First-principles data

Ag2BeSiO4 in Pc / MACE-MPA-0 (machine-learned potential) / bulk modulus: 115 GPa
rock-salt PbTe in Fm-3m, +1.2% uniaxial strain along [001] / GW (G0W0 from PBE) / calculated smallest direct gap: 1.066 eV; vs observed: unstrained PbTe (rocksalt, Fm-3m): smallest direct gap = 0.32 eV (300 K)
CrNbTe4 in Cmmm / PBEsol / density: 6.804 g/cm³ / mean distance to the nearest neighbour: 2.648 Å / lattice constant a: 9.139 Å / lattice constant b: 9.281 Å / mean distance from the Te site to its 3 nearest neighbours: 2.686 Å
TiO2-II in Pbcn, uniaxially strained by +1% along [010] / vdW-DF-cx / hole mass (harmonic mean over directions): 1.105 m_e; vs observed: unstrained TiO2 (anatase, I41/amd): hole mass = 0.8 m_e (298 K)
Ba2ZrFeO6 in Fm-3m, under 6 GPa / r2SCAN (remark: doubtful: the run may have ended in a false, metastable or unconverged electronic or spin state) / density of states within about 0.2 eV of the Fermi level: 0.394 states/eV per atom / spin polarisation near the Fermi level: -99.88 % / largest spin moment on one atom: 1.747 μB
ordered CdSe0.25Te0.75 in Cm, ε_biax = +2.4% in the (100) plane, all other strains zero / PW91 / mean electron effective mass: 0.04 m_e
Na3TlF6 in Fm-3m / r2SCAN / calculated smallest direct gap: 4.172 eV
Nb2W2CN in P4mm / PBEsol / density: 12.81 g/cm³ / mean distance to the nearest neighbour: 2.157 Å / lattice constant a: 3.117 Å / lattice constant c: 7.730 Å / mean distance from the W site to its first shell of neighbours: 2.129 Å
B1 PbS / optB88-vdW / Poisson's ratio (Hill average): 0.256 / longitudinal speed of sound in a polycrystal: 3.583 km/s / transverse speed of sound in a polycrystal: 2.053 km/s / elastic Debye temperature: 224.7 K; vs observed: Poisson's ratio = 0.28 (rock salt, ultrasonic sound velocity), longitudinal speed of sound = 3.77 km/s (galena), transverse speed of sound = 1910 m/s (NaCl type), Debye temperature = 227 K (200 K, calorimetric)
CdCl2-type NiCl2 / HSEsol / net magnetic moment: 0.67 μB/atom
ordered SnS0.5Se1.5 in P-3m1, uniaxially strained by -1% along [1-100] / HSE06@PBE / calculated smallest direct gap: 1.467 eV
ordered MoSe0.25Te1.75 in P3m1 / LDA (remark: doubtful: it includes the strain energy of another functional's geometry) / formation energy: -0.33 eV/atom
Zr3GeO8 in Pmm2 / MACE-MPA-0 (machine-learned potential) / volume: 11.5 Å³/atom; vs observed: Zr3GeO8 (I-42m): volume = 10.91 Å³/atom (diffraction)
HfNbSi2 in Pmmm / PBEsol / volume: 16.2 Å³/atom
Rb2VNbO6 in Fm-3m / PET-OMAD-S (machine-learned potential) / longitudinal speed of sound in a polycrystal: 7.683 km/s / transverse speed of sound in a polycrystal: 4.549 km/s / elastic Debye temperature: 652.9 K
GeAs2S2Te2 in Cm, under 4 GPa / HSEsol / calculated band gap: 0.00 eV